We ran WC on monoclinic SrCaGe<sub>2</sub>Se<sub>4</sub> in P2/m (under biaxial strain of -1.2% in the (001) plane) and found that its volume is 25.0 Å^3/atom.
We ran MS2 on RbTlSb2S4 in C2 and found that its hole effective mass (harmonic mean over directions) is 0.672 m₀.
We ran mBEEF on Y2OS2 in Ibam and found that its CBM effective mass is 0.45 m₀.
We ran PBEsol on rhombohedral Ba-Mg-Au-Ag compound BaMgAuAg in R3m and found that its volume is 26.6 Å^3/atom.
We ran PBEsol on tetragonal silver bismuth fluoride AgBiF<sub>4</sub> in P4/mmm and found that its minimum optical phonon frequency ω<sub>min</sub> at the Γ point (imaginary modes negative) is 68.20 cm⁻¹, its average ε<sub>∞</sub> is 3.444, its direction-averaged n(0) is 1.856 and its linear birefringence (e-ray index minus o-ray index) is -0.052.
When tetragonal yttrium niobium oxide YNbO<sub>4</sub> in I4<sub>1</sub>/amd (shear strain of +3% between the [100] and [001] directions) is calculated with HSE06, the calculated bandgap is 5.65 eV. When unstrained YNbO4 (monoclinic fergusonite, C2/c) is measured, the band gap is 4.56 eV (powder, 300 K, diffuse reflectance).
We ran PBEsol on monoclinic CsKAs<sub>2</sub>O<sub>4</sub> in C2 and found that its volume is 20.1 Å^3/atom.
We ran N12 on cubic Ti-In-Bi compound Ti<sub>6</sub>InBi in Pm-3 and found that its volume is 17.8 Å^3/atom.
When orthorhombic Sc-Co-Pt-Ag compound Sc<sub>2</sub>Co<sub>3</sub>PtAg<sub>2</sub> in Fmmm is calculated with r2SCAN, the magnetic moment per atom is 0.36 μ_B/atom.
We ran MACE-MPA-0+D3(BJ) (machine-learned potential) on monoclinic barium copper oxide Ba<sub>2</sub>Cu<sub>2</sub>O<sub>3</sub> in C2/m and found that its shear modulus (VRH average) is 14.13 GPa, its polycrystalline Young's modulus (Hill) is 38.35 GPa, its ν<sub>VRH</sub> is 0.357, its isotropic aggregate V<sub>P</sub> is 3.554 km s⁻¹, its shear sound speed (polycrystalline) is 1.674 km s⁻¹ and its Debye temperature derived from elastic moduli is 202.8 K.
We ran HSE06 on orthorhombic Tl<sub>2</sub>PdClBr<sub>3</sub> in Amm2 and found that its volume is 35.2 Å^3/atom.
When tetragonal Ru-Al-Sn compound Ru<sub>2</sub>AlSn in P4/mmm is calculated with WC, the density of states N(E) averaged over approximately E<sub>F</sub> ± 0.4 eV is 0.512 states/eV per atom.
We ran HSE06 on MgHg2Zn3S6 in P3m1 (at 0.5 GPa) (remark: without LO-TO splitting) and found that its highest phonon wavenumber at q = 0 (without LO–TO splitting) is 390 cm⁻¹.
We ran rVV10 on hexagonal tungsten molybdenum selenide WMo<sub>3</sub>Se<sub>8</sub> in P-6m2 and found that its calculated bandgap is 0.79 eV.
When trigonal Ge<sub>5</sub>Si<sub>2</sub>C in P3m1 (uniaxial strain ∥ [11-20]: +0.75%) is calculated with SCAN, the calculated bandgap is 0.00 eV.
We ran HSE06 on TaPd in P4/nmm (+1.5% biaxial strain in the (001) plane) and found that its volume is 16.6 Å^3/atom.